| Compound | Symmetry | Case | measured | Functional | Remark | Result |
|---|---|---|---|---|---|---|
| ScSn3C3N | Pm | on the lattice of GaSn3C3N | - | HSE | - | lowest optical-branch frequency at the BZ center (negative for an imaginary mode) 95.87 1/cm |
| In6WO12 | R-3 | - | volume 12.19 Å³/atom (diffraction) | r²SCAN | - | cell volume per atom 12.3 Å³ per atom |
| C1 P3 Zr4 | Pm-3m | - | - | DFT-LDA | - | theoretical energy gap 0.00 eV |
| Ag1 Cu1 Hf1 Se3 | Cmcm | - | - | PET-OMAD-S (machine-learned potential) | without LO-TO splitting | highest Γ-point phonon frequency 210 1/cm |
| Ba1 O6 Pb2 Ru1 | R-3 | on the lattice of CaRuPb2O6 | - | GGA-PBEsol | - | electronic density of states near the Fermi level (within about 0.2 eV) 0.386 states/eV per atom; spin polarization near E_F -1.08 %; max. atomic spin moment m_s 0.620 Bohr magnetons |
| Ca1 Cu2 Sr1 | Fm-3m | - | - | GGA-PBEsol | without LO-TO splitting | highest Γ-point phonon frequency 174 1/cm |
| Pt3 Se4 Te2 | P3m1 | +0.8% uniaxial strain along [11-20] | - | r2SCAN+rVV10 | - | electronic density of states near the Fermi level (within about 0.2 eV) 0.294 states/eV per atom |
| Heusler FeCo2Ga | - | - | band gap 0 eV (metallic, no gap) | HSE03 | - | theoretical energy gap 0.00 eV |
| ZnSnBi2 | R3m | - | - | DFT-LDA | - | cell volume per atom 32.6 Å³ per atom |
| Sr2MgZn | R3m | - | - | PET-OMat-S (machine-learned potential) | - | elastic constant C44 9.37 GPa; Poisson's ratio (Hill) 0.274; longitudinal wave velocity of the polycrystalline aggregate 3.160 km s⁻¹; polycrystalline shear wave velocity 1.764 km s⁻¹; elastic Debye temperature θ_D 173.0 K |
| Cd3 Mg1 S4 | C2/m | on the lattice of MgCd3Se4 | - | r²SCAN | - | theoretical energy gap 1.38 eV |
| Co5 Ni1 | P2/m | - | - | PET-OMat-S (machine-learned potential) | - | bulk modulus 171 GPa |
| Ge1 Nb1 Ti1 | I4/mmm | - | - | GGA-PBEsol | - | elastic constant C33 322.2 GPa; elastic constant C44 77.46 GPa; direction-averaged ω_p 3.882 eV; basal-plane Drude plasma energy ħω_p 4.382 eV; intraband plasma frequency ω_p (E ∥ c) 2.610 eV; direction-averaged resistivity scaling figure of merit (ρ_0λ) 13.77 10⁻¹⁶ Ω m² |
| MgCdO2 | C2/c | - | - | SevenNet-l3i5 (machine-learned potential) | - | ΔE_f -1.67 eV atom⁻¹ |
| Hf3 S3 Se1 Te2 | P31m | - | - | HSE06+D3(BJ) | - | lowest optical-branch frequency at the BZ center (negative for an imaginary mode) 63.86 1/cm |
| Ag1 La1 | Cmcm | - | - | AM05 | - | ΔE_f -0.21 eV atom⁻¹ |